DFT-HSE06 gives a Ti4FeRh(101) slab (P4/mmm) (8.6 Å film) a density of states within about 0.2 eV of the Fermi level of 0.509 states/eV per atom. DFT-r2SCAN gives the (101) surface of Zr4TiZn (P4/mmm) (12.0 Å film) a mean distance to the nearest neighbour of 2.970 Å, a distance between the film's outermost nuclei of 10.98 Å and a shortest distance between two atoms of 2.901 Å. PET-OMAD-S (machine-learned potential) predicts that W3MoC4 (P-6m2) has an elastic constant C44 of 255.3 GPa, a Poisson's ratio (Hill average) of 0.221, a longitudinal speed of sound in a polycrystal of 6.971 km/s, a transverse speed of sound in a polycrystal of 4.172 km/s and an elastic Debye temperature of 632.1 K. DFT-HSE06 gives a (010)-oriented film of La3Bi7 (about 13 Å thick, with As for the outermost Bi) a density of states within about 0.2 eV of the Fermi level of 0.436 states/eV per atom. HSEsol gives a ZnGa4Al5(110) slab (P2/m) (6.1 Å film) (remark: doubtful) a density of states within about 0.2 eV of the Fermi level of 0.354 states/eV per atom. DFT-HSE06 gives a neutral zinc-on-germanium antisite defect in BaAuZn2Ge (I4mm) (25-atom cell) a density of states within about 0.4 eV of the Fermi level of 0.321 states/eV per atom. DFT-PBEsol gives a tellurium-on-iodine substitution in CsRbBrI (P4/mmm) (25% Te) a net spin moment of the cell of 1 μB and a largest spin moment on one atom of 0.416 μB. DFT-HSE06 gives a neutral silicon vacancy (next to 7 Nb, 1 Pt and 1 Si) in Nb2PtSi2 (C2/m) (30-atom cell) a density of states within about 0.4 eV of the Fermi level of 0.351 states/eV per atom. DFT (LDA) predicts that a phosphorus-on-sulfur substitution (site 1 of 4) in Mo4S4Se3Te (P1) (1 in 8) (remark: doubtful: it includes the strain energy of another functional's geometry) has a substitution energy of 1.40 eV. DFT-HSE06 predicts that an InAl3N4(11-20) slab (R3m) (8.0 Å film) has a calculated band gap of 2.39 eV. DFT-HSE06 predicts that Zr2V3Ru (P63/mmc) (remark: doubtful: it includes the strain energy of another functional's geometry) has a formation energy of -0.30 eV per atom. DFT-HSE06 gives As substituting for Zn in zinc-blende ZnS (F-43m) (1 in 27) a net spin moment of the cell of 1 μB and a largest spin moment on one atom of 0.293 μB. PBEsol+DMFT predicts that TaNbW2 (Fm-3m) has a largest lasting moment of a d shell in the paramagnet of 0.000 μB, a largest instantaneous moment of a d shell of 1.702 μB and a mass enhancement of the quasiparticles of 1.017. r2SCAN+SOC predicts that a selenium-on-arsenic substitution (site 3 of 6) in GaAl3B2As6 (P3m1) (1 in 24) (remark: doubtful) has a substitution energy of 0.25 eV. DFT-PBEsol gives Pt substituting for Cu in chalcopyrite CuAlSe2 (I-42d) (1 in 8) a calculated widest gap near the Fermi level of 0.597 eV and a calculated gap between filled and empty levels of 0.000 eV. In the lab, undoped CuAlSe2 (I-42d) shows a band gap of 2.67 eV (295 K). PET-OMat-S (machine-learned potential) gives a germanium-on-selenium substitution in NaCl-type CdSe (1 in 16) a substitution energy of 2.48 eV.